First-principles data

| Crystal | Symmetry | Theory | Remark | Result | expt. |
|---|---|---|---|---|---|
| Bi2TiO5 | Cmc21 | r²SCAN | - | calculated minimum direct band gap 3.14 eV; calculated energy gap including spin-orbit interaction 2.91 eV | - |
| ZrGe2O6 | P-31m | HSE06 | - | calculated minimum direct band gap 5.50 eV | - |
| PrMnO4 | I41/amd | HSE06 | 4f levels left out | calculated minimum direct band gap 3.37 eV; calculated energy gap including spin-orbit interaction 3.21 eV | - |
| Ba3(AsO4)2 | R-3m | HSE06 | - | calculated minimum direct band gap 6.49 eV; calculated energy gap including spin-orbit interaction 6.27 eV | - |
| bismuth tungstate (Bi2WO6) | Aea2 | HSE06 | - | calculated minimum direct band gap 3.55 eV; calculated energy gap including spin-orbit interaction 3.52 eV; density 9.11 g/cm³; ΔE vs. competing phases -37 meV/atom | Bi2WO6 (Pca21): density 9.5 g/cm³ |
| Pb3TiO5 (lead titanium oxide) | P21 | HSEsol | - | calculated minimum direct band gap 3.71 eV; calculated energy gap including spin-orbit interaction 3.28 eV; density 7.87 g/cm³; ΔE vs. competing phases 41 meV/atom | - |
| double perovskite Ba2MgWO6 | Fm-3m | HSE06 | - | calculated minimum direct band gap 4.47 eV; density 7.23 g/cm³; ΔE vs. competing phases -44 meV/atom | - |
| MgZn2As2 (magnesium zinc arsenide) | P-3m1 | r2SCAN+rVV10 | - | calculated minimum direct band gap 1.25 eV | - |
| monoclinic zinc molybdate | - | HSE06 | - | calculated minimum direct band gap 3.78 eV; calculated energy gap including spin-orbit interaction 3.75 eV; density 5.67 g/cm³; ΔE vs. competing phases 45 meV/atom | band gap 3.22 eV (wolframite); ZnMoO4 (P-1): density 4.34 g/cm³ |
| Sr7W4O19 (strontium tungsten oxide) | C2/m | HSE06 | - | calculated minimum direct band gap 4.31 eV; calculated energy gap including spin-orbit interaction 4.25 eV; density 6.90 g/cm³; ΔE vs. competing phases 10 meV/atom | - |
| cadmium orthovanadate (Cd3V2O8) | P21 | HSE06 | - | calculated minimum direct band gap 4.45 eV; calculated energy gap including spin-orbit interaction 4.36 eV | - |
| Hg2BeTe3 | Cmc21 | HSE06 | - | calculated minimum direct band gap 1.22 eV | - |
| Ba6ZrNb4O18 | R-3m | HSE06 | - | calculated minimum direct band gap 4.47 eV; calculated energy gap including spin-orbit interaction 4.45 eV; density 6.28 g/cm³; ΔE vs. competing phases -4 meV/atom | - |
| MgHg4Te5 | I-4m2 | HSE06 | - | calculated minimum direct band gap 0.49 eV; calculated energy gap including spin-orbit interaction 0.20 eV | - |
| Ag2CdSiTeS3 | Cm | HSE06 | - | calculated minimum direct band gap 1.71 eV | - |
| Ba2Ca(BO3)2 | C2/m | HSE06 | - | calculated minimum direct band gap 5.84 eV; density 4.69 g/cm³; ΔE vs. competing phases -23 meV/atom | - |
| BaAlSiH | P3m1 | HSE06 | - | calculated minimum direct band gap 1.64 eV; calculated energy gap including spin-orbit interaction 1.18 eV | - |
| CuCd2GaTe4 (copper cadmium gallium telluride) | I-42m | HSE06 | - | calculated minimum direct band gap 1.33 eV | - |
| Nd2TeS2 | P-3m1 | HSE06+D3 | 4f levels left out | calculated minimum direct band gap 2.68 eV; calculated energy gap including spin-orbit interaction 2.24 eV | - |
| strontium hexafluorozirconate (SrZrF6) | Cmme | HSE06 | - | calculated minimum direct band gap 8.72 eV; calculated energy gap including spin-orbit interaction 8.72 eV | - |
| Zn2Si2As3P | C2 | HSE06 | - | calculated minimum direct band gap 1.78 eV; calculated energy gap including spin-orbit interaction 1.73 eV | - |
| CuZn3InS5 (copper zinc indium sulfide) | P1 | HSE06 | - | calculated minimum direct band gap 2.15 eV; calculated energy gap including spin-orbit interaction 2.14 eV | - |
| Ge4Te3Se | P2/c | HSE06 | - | calculated minimum direct band gap 0.67 eV | - |
| LaVN3 (lanthanum vanadium nitride) | P1 | HSE06 | - | calculated minimum direct band gap 2.01 eV; calculated energy gap including spin-orbit interaction 1.62 eV | - |
| YSc2N3 (yttrium scandium nitride) | P-3m1 | r²SCAN | - | calculated minimum direct band gap 1.12 eV | - |
| aluminum arsenate (AlAsO4) | P3121 | HSE06 | - | calculated minimum direct band gap 6.40 eV; calculated energy gap including spin-orbit interaction 6.32 eV | - |
| CsYF4 (cesium yttrium fluoride) | Cmcm | HSE06 | - | calculated minimum direct band gap 8.38 eV | - |
| BiSb3Te6 | R-3m | HSE06 | - | calculated minimum direct band gap 0.57 eV | BiSb3Te6 (alloy, R-3m): band gap 0.17 eV (FTIR absorption edge) |
| Mg4HgSe5 (magnesium mercury selenide) | R3m | HSE06 | - | calculated minimum direct band gap 1.72 eV; calculated energy gap including spin-orbit interaction 1.60 eV | - |
| TiGe2O6 | P42/mnm | HSE06 | - | calculated minimum direct band gap 3.27 eV | - |
| K2ZrSi3O9 | P63/m | HSE06 | - | calculated minimum direct band gap 6.79 eV; calculated energy gap including spin-orbit interaction 6.59 eV; density 3.07 g/cm³; ΔE vs. competing phases -14 meV/atom | density 3.1 g/cm³ (wadeite, single crystal, natural mineral, minor Ti and Na) |
| Cu2ZnSnS4 | Pmn21 | r2SCANh | - | calculated minimum direct band gap 1.13 eV; density 4.60 g/cm³; ΔE vs. competing phases 7 meV/atom | Cu2ZnSnS4 (tetragonal): density 4.55 g/cm³ (calculated from X-ray cell) |